[HISS] monoclinic K2AgAuS2(010) surface [#12], thickness t = 6.3 Å: calculated band gap = 3.48 eV
[PBEsol] trigonal Sr3SSe2(11-20) surface [#164], thickness t = 4.3 Å: calculated minimum vertical band gap = 2.539 eV
[HSE06] triclinic Lu4Sc2IrO12 [#1]: net magnetic moment μ = 0.16 μ_B/atom
[PBEsol] tetragonal TaMo8 [#139]: formation energy from the elements = -0.06 eV atom⁻¹
[HSE12s] tetragonal Au2AgZn(110) surface [#123], thickness t = 4.2 Å (remark: doubtful): workfunction = 4.43 eV
[SevenNet-0 (machine-learned potential)] Sr4NiPd3Se8 [C2/m]: G_VRH = 13.56 GPa, E_Hill = 35.98 GPa, highest zone-center phonon frequency of the computed cell = 227.2 cm-1, mixing energy relative to SrPdSe2 and SrNiSe2 in the Cmcm structure = -0.429 meV per atom, VRH Poisson's ratio = 0.327, polycrystalline longitudinal sound velocity = 3.120 km s⁻¹
[HSE12s] monoclinic ZrNb4CrC6 [#10], neutral C_i, supercell size: 24 atoms (remark: not the ground state): near-Fermi-level density of states (DOS, window half-width ≈ 0.4 eV) = 0.255 states/eV per atom, spin polarization near the Fermi level = 2.17 %, total magnetization of the cell = 4.624 μ_B, largest local spin magnetic moment μ_spin = 2.365 μ_B
[HSE06] SnPt3S8, neutral Pt-on-S antisite (site 1 of 4) in a sheet, 36-atom cell: out-of-plane distance between the outermost atoms = 2.908 Å, mean outward NN displacement Δr around the defect = 0.015 Å, maximum atomic displacement in the host lattice = 0.038 Å
[HSEsol] Fe2Ga3 [P-3m1], (0001) surface, 4.9 Å film: workfunction = 4.63 eV
[r2SCAN] trigonal Cu2Al3 [#164], Li_Cu, site fraction 1/12: a-axis length = 4.108 Å, c = 4.999 Å, mean distance between the dopant and its 11 nearest neighbours = 2.607 Å, relative change in volume per atom = 0.543 %
[DSH] SiO2 [C2/m], Ag substituting for Si (site 2 of 3), 1 in 12 (remark: doubtful): calculated largest energy gap near the Fermi level = 5.538 eV; vs experimental value: undoped SiO2 (phase not stated): band gap 9.0 eV (300 K)
[LDA] AlB2-type ScB2 [P6/mmm], V substituting for Sc, 1 in 8 (remark: doubtful: it includes the strain energy of another functional's geometry): energy of substitution = 0.18 eV
[PBEsol] tetragonal Ca2Pt3AgGe4 [#115], neutral V_Pt (5-fold site), supercell size: 30 atoms: near-Fermi-level density of states (DOS, window half-width ≈ 0.4 eV) = 0.459 states/eV per atom
[r2SCAN] monoclinic Cd3Zn3Se5Te [#8]: harmonic average of the effective mass of holes over crystal directions = 0.256 m_e
[r2SCAN] Cu3Au-type MnPt3: near-Fermi-level density of states (DOS, window half-width ≈ 0.4 eV) = 0.682 states/eV per atom, spin polarization near the Fermi level = 11.28 %, largest local spin magnetic moment μ_spin = 4.120 μ_B; vs experimental value: ordered moment 3.6 μB (Cu3Au type, for Mn, 77 K, neutron diffraction and magnetization)
[PBEsol] Ti5NbAl2C4 [P3m1], neutral Nb vacancy, 48-atom cell, from the pure elements: defect formation enthalpy ΔH_f = 5.06 eV
[PBEsol] Cu4CaCdSi2Te8 [Amm2]: CBM effective mass = 0.07 m_e
[PBEsol] hexagonal MoP [#194], neutral V_Mo, +1% biaxial strain in the (0001) plane, 36-atom supercell: near-Fermi-level density of states (DOS, window half-width ≈ 0.4 eV) = 0.424 states/eV per atom
[PBEsol] tetragonal Ir2ZnGa(110) surface [#123], thickness t = 8.5 Å: near-Fermi-level density of states (DOS, window half-width ≈ 0.2 eV) = 0.620 states/eV per atom
[r2SCAN] tetragonal RhCo2Ni2Al5(110) surface [#123], thickness t = 4.0 Å: calculated band gap = 0.00 eV
[r2SCAN] A15 Ti3Pt, Bi_Ti, site fraction 1/24: energy of substitution = 1.14 eV
[r²SCAN+SOC] orthorhombic VMo3(010) surface [#71], thickness t = 6.5 Å (remark: doubtful): near-Fermi-level density of states (DOS, window half-width ≈ 0.2 eV) = 1.079 states/eV per atom
[PBEsol+D3] Ga2AlAs3 [C2], (100) surface, 6.0 Å film: IP = 5.08 eV
[r²SCAN+rVV10] rhombohedral NiCu3 [#166]: near-Fermi-level density of states (DOS, window half-width ≈ 0.4 eV) = 0.644 states/eV per atom
[PBEsol] full-Heusler MnFe2Si: a-axis length = 5.522 Å; vs experimental value: a = 5.59 Å (diffraction)
[r2SCAN] rhombohedral BaMg2Ag4Zn(11-20) surface [#166], thickness t = 11.5 Å: average nearest-neighbour interatomic distance = 2.786 Å, z_max − z_min of the slab's atomic positions = 9.756 Å, shortest interatomic distance = 2.554 Å
[r2SCAN] orthorhombic UAs2(010) surface [#62], thickness t = 7.6 Å: net magnetic moment μ = 0.67 μ_B/atom
[WC] tetragonal HfRu2Si2(100) surface [#139], thickness t = 6.1 Å: calculated band gap = 0.00 eV
[PBEsol] tetragonal CaPd2GeSi(100) surface [#107], thickness t = 8.4 Å: surface energy per unit area = 1.24 J/m^2
[MACE-MPA-0 (machine-learned potential)] monoclinic Ga5Al2As6Sb [#8], neutral Ga_Al (next to 4 As), 42 atoms per supercell, pure elements as reference: defect formation enthalpy ΔH_f = 0.28 eV
[r2SCAN] trigonal In2CuAu3Sn3(11-20) surface [#156], thickness t = 6.9 Å: surface energy per unit area = 0.60 J/m^2
[LDA] tetragonal Ga2BAs3(100) surface [#119], thickness t = 3.8 Å (remark: doubtful: it includes the strain energy of another functional's geometry): surface energy per unit area = 0.70 J/m^2